First-principles data

## PuAl3 (Pm-3m)
PBEsol results
transverse speed of sound in a polycrystal: 3.082 km/s
elastic Debye temperature: 381.7 K

## Ir3PbB (R-3m)
r2SCAN results
density of states within about 0.2 eV of the Fermi level: 0.272 states/eV per atom

## CuBiS (P1)
PET-OMat-S (machine-learned potential) results
volume: 23.9 Å³/atom

## Cu2ZnGeTe4 (Aem2)
MACE-MPA-0 (machine-learned potential) results
shear modulus (Hill average): 17.33 GPa
Young's modulus (Hill average): 45.98 GPa
highest zone-centre vibration of the computed cell: 192.9 cm⁻¹
energy relative to the I-42m order: 3.590 meV/atom
Poisson's ratio (Hill average): 0.327
longitudinal speed of sound in a polycrystal: 3.445 km/s

## LiCdSeH (R-3m), on the lattice of LiZnSeH
PBEsol results
theoretical smallest direct gap: 2.152 eV

## Co7Ag (P-6m2), ε_[11-20] = -1.2%, uniaxial
PBEsol results
density of states within about 0.2 eV of the Fermi level: 0.749 states/eV per atom
spin polarisation near the Fermi level: -58.78 %
largest spin moment on one atom: 1.630 μB
energy relative to the unstrained cell: 1.243 meV/atom
uniaxial stress, positive in tension: -3.050 GPa

## Ni2CuGa (P4/mmm)
RPA@r2SCAN results
formation energy: -0.27 eV/atom

## LiAlZr2O6 (Pmm2)
PBEsol results
volume: 12.8 Å³/atom

## θ-tantalum nitride, -3.6% equibiaxial strain in (10-10), other strain components zero
r2SCAN results
mean distance to the nearest neighbour: 2.161 Å
shortest distance from Ta to its first shell of neighbours: 2.161 Å
longest distance from Ta to its first shell of neighbours: 2.185 Å

## Zr3TiC2Ga2 (P3m1), on the lattice of Zr3TiC2Sn2
PET-MAD-S 1.6 (machine-learned potential) results
shear modulus (Hill average): 77.81 GPa
Young's modulus (Hill average): 180.9 GPa
elastic constant C11: 230.4 GPa
elastic constant C12: 42.39 GPa
elastic constant C13: 30.16 GPa
elastic constant C33: 154.1 GPa

## 36H-silicon carbide, -2.25% isotropic strain within the (0001) plane
HSE06 results
remark: doubtful: the cell may not be fully relaxed
theoretical smallest direct gap: 3.901 eV
lab value: unstrained SiC (cubic, F-43m): smallest direct gap 6.0 eV (300 K)

## zircon-type LuVO4 (I41/amd), -1% uniaxial strain along [110]
PBEsol results
mean electron effective mass: 1.09 m_e

## Sn3GeO8 (C222)
HSE06 results
bulk modulus: 177 GPa

## ZnRhSi2 (P4/nmm)
PBEsol results
volume: 14.3 Å³/atom

## Ti2Se3 (R-3m)
HISS results
density of states within about 0.2 eV of the Fermi level: 0.423 states/eV per atom

## Cu5AuSn2 (Amm2), -0.75% isotropic strain within the (001) plane
PBEsol results
volume: 14.7 Å³/atom

## H8TiN2F6 (P-3m1)
SG4 results
remark: doubtful
mean electron effective mass: 9.16 m_e

## WMoSSe2Te (P3m1)
SCAN+rVV10 results
volume: 21.0 Å³/atom

## Al5P2AsSb2 (R3m), R3m configuration, 21% heteroatomic pairs
HSE06 results
formation energy: -0.46 eV/atom

## orthorhombic tridymite (silica) (C2221), +1.6% isotropic strain within the (010) plane
HSE06 results
lattice constant a: 5.124 Å
lattice constant b: 8.850 Å
lattice constant c: 8.490 Å
density: 2.073 g/cm³
mean distance to the nearest neighbour: 1.606 Å
shortest distance from Si to its first shell of neighbours: 1.604 Å
lab value: SiO2 (C2221): a = 5.034, b = 8.755, c = 8.212 Å (diffraction, on the paper's own axes); unstrained SiO2 (α-tridymite, C2221): density 2.26 g/cm³

## Hf3Pt (Pm-3n)
LAK results
density of states within about 0.2 eV of the Fermi level: 1.129 states/eV per atom

## NiNbGe2 (P4/nmm), ferromagnetic
LDA results
remark: doubtful
formation energy: -0.45 eV/atom

## Na2MgZrSeS3 (C2/m), C2/m order with 44% unlike pairs
PBEsol results
energy relative to the Pm order: 0.266 meV/atom

## CoPt3 (Pm-3m)
PBEsol results
net magnetic moment: 0.71 μB/atom
lab value: saturation moment per atom 0.7 μB